Calculated properties

| Compound | Symmetry | System | Method | Remark | Result | observed |
|---|---|---|---|---|---|---|
| ordered W0.25Mo0.75 | C2/m, No. 12 | - | r2SCAN | - | lattice constant a 9.487 Å; cell parameter along the b axis 4.463 Å; c-axis length 6.320 Å; mass per unit volume 12.42 g/cm3; average nearest-neighbor distance 2.733 Å; interaxial angle β in the conventional cell 109.5 ° | - |
| tetragonal InTe(1 0 1) surface | - | d_slab = 8.3 Å | PBE | - | calculated direct gap E_g,dir 0.861 eV | bulk InTe (tetragonal TlSe-type, I4/mcm): band gap = 0.4 eV (77 K, scanning tunnelling spectroscopy) |
| Nb2As3P | Cm | (010) surface, 8.3 Å film | r2SCAN | - | average nearest-neighbor distance 2.530 Å; z_max − z_min of the slab's atomic positions 6.995 Å; smallest interatomic separation 2.421 Å | - |
| Cu1 Sc1(0 1 0) surface | Cmcm, No. 63 | d_slab = 19.8 Å | PBEsol | - | work function 3.5 eV | - |
| Nb1 O4 Zr1 | P-4m2, No. 115 | In dopant on a Nb site, -2.4% biaxial strain in the (001) plane, 1/4 doping | MACE-MPA-0 (machine-learned potential) | - | substitutional energy 0.5 eV | - |
| galena (PbS) | Fm-3m, No. 225 | (1 1 0) surface, d_slab = 10.4 Å | PBEsol | - | average nearest-neighbor distance 2.828 Å; z_max − z_min of the slab's atomic positions 8.122 Å; smallest interatomic separation 2.798 Å | - |
| Fe | - | (0001)-oriented slab, ≈10 Å thick, Fe → Ni substitution at the outermost Fe sites | PBE | doubtful | net magnetization 0.6 μ_B/atom | - |
| ordered Ge0.125Si0.875 | I-42m, No. 121 | neutral Ge vacancy, 32-atom cell, Ge-rich growth conditions | r2SCAN | - | formation energy 3.8 eV | - |
| Bi1 O2 S1 Sc1 | P-6m2, No. 187 | neutral O vacancy (4-fold site), pure-element reservoirs, 30-atom supercell | LDA | doubtful: it includes the strain energy of another functional's geometry | formation energy 3.8 eV | - |
| Al1 Cl3 | - | Ge dopant on an Al site in a sheet, with 25% germanium | HSE06+D3(BJ) | - | CBM depth below vacuum 5.9 eV | - |
| ordered Hf0.5Ti0.5Si(0 1 0) surface | Pmc21, No. 26 | d_slab = 10.2 Å | PBE | - | work function 3.6 eV | - |
| Pt | Fm-3m | (111) surface, 11.5 Å film | MEAM (force field) | - | surface energy σ 1.7 J m-2 | Pt (Fm-3m): mean surface energy = 2.28 J/m² (solid at melting point) |
| Al3 Cu1 Ni1(11-20) surface | P-3m1, No. 164 | d_slab = 8.1 Å | LDA | - | work function 4.8 eV | - |
| As1 Ga1 Mo1 | Fmm2, No. 42 | Sb dopant on an As site, doped with 20% antimony and biaxially strained by +0.8% in the (110) plane | PBEsol | - | lattice constant a 4.690 Å; cell parameter along the b axis 4.675 Å; c-axis length 8.398 Å; average of the 14 shortest interatomic distances from the doping site 2.932 Å; change in average atomic volume 1.350 % | - |
| Ta2O5 | Cmmm | - | PBE | - | mean atomic volume 14 Å³ per atom | Ta2O5 (Pmmm): volume = 12.73 Å³/atom (diffraction) |
| Ge3 Ni1 Pd2 Ta1 Ti2 | Amm2, No. 38 | - | PBE | - | mean atomic volume 15 Å³ per atom | - |
| HfTaCN | R3m | neutral Hf-on-Ta antisite, 28-atom cell, from the pure elements | PBE | doubtful: it includes the strain energy of another functional's geometry | formation energy -1.0 eV | - |
| Y2AsPO8 | I-4m2 | - | SevenNet-l3i5 (machine-learned potential) | - | G_H 52.97 GPa; Hill-averaged Young's modulus 139.6 GPa; maximum zone-centre phonon frequency ω_max of the modelled cell 987.3 cm^-1; mixing energy relative to YAsO4 and YPO4 in the I41/amd structure 5.46 meV per atom; isotropic Poisson ratio (VRH) 0.318; longitudinal sound speed in the polycrystalline material 6.731 km/s | - |
| ordered Si0.5Ge0.5 | Imm2, No. 44 | S dopant on a Ge site (site 3 of 3), 1-in-15 replacement | PET-OMat-S (machine-learned potential) | - | substitutional energy 1.1 eV | - |
| As1 Br1 Sb4 Te4 | - | neutral Te vacancy (site 1 of 4) in a sheet, supercell size: 20 atoms | HSE06@PBE | - | calculated largest gap near E_F 0.536 eV; calculated energy gap between occupied and unoccupied states 0.536 eV | - |
| Cr1 Hf1 N3 Ti1(0 1 0) surface | Imm2, No. 44 | d_slab = 8.6 Å | PBEsol | - | net magnetization 0.4 μ_B/atom | - |
| wurtzite ZnSe(10-10) surface | P63mc, No. 186 | d_slab = 3.4 Å | PBEsol | - | valence band maximum below the vacuum level 5.7 eV | ZnSe (F-43m): ionisation energy = 6.82 eV (vacuum-cleaved surface) |
| ordered AlSe0.5S0.5 | R3m, No. 160 | nanosheet, 2 monolayers | LDA | doubtful | valence band maximum below the vacuum level 5.7 eV | - |
| Mg2 O3 Zn1(11-20) surface | P-3m1, No. 164 | d_slab = 9.0 Å | r2SCAN | - | valence band maximum below the vacuum level 4.9 eV | - |
| Al2 Cd1 Se4 | C2, No. 5 | - | r2SCAN | - | calculated band gap 2.7 eV | Al2 Cd1 Se4 (I-4): band gap = 3.08 eV (13 K, optical energy gap) |
| Ru2Al3 | I4/mmm | (001) surface, 21.4 Å film | PBE | doubtful | D(E) averaged from about 0.2 eV below to about 0.2 eV above E_F 0.227 states/eV per atom | - |
| WZ AlAs(11-20) surface | - | d_slab = 10.0 Å | r2SCAN | - | valence band maximum below the vacuum level 5.7 eV | AlAs (F-43m): ionisation energy = 6 eV |
| TiCrC2 | R-3m | (10-10) surface, 5.1 Å film | PBE | doubtful | D(E) averaged from about 0.2 eV below to about 0.2 eV above E_F 0.694 states/eV per atom | - |
| Ge1 O3 Pb1(0 0 1) surface | C2/m, No. 12 | d_slab = 13.4 Å | LDA | doubtful: it includes the strain energy of another functional's geometry | surface energy σ 0.5 J m-2 | - |
| sulvanite Cu3VS4 | - | Sn dopant on a vanadium site, 1-in-4 replacement | r2SCAN+D3(BJ)-ATM | - | substitutional energy 4.8 eV | - |
| fluorite CdF2 | Fm-3m | neutral F interstitial, 24-atom cell | PBE | - | largest displacement magnitude among host-lattice atoms 0.097 Å | - |
| Sr2NF | R-3m | (11-20) surface, 3.8 Å film | PBE+D3(BJ) | - | calculated direct gap E_g,dir 0.569 eV | - |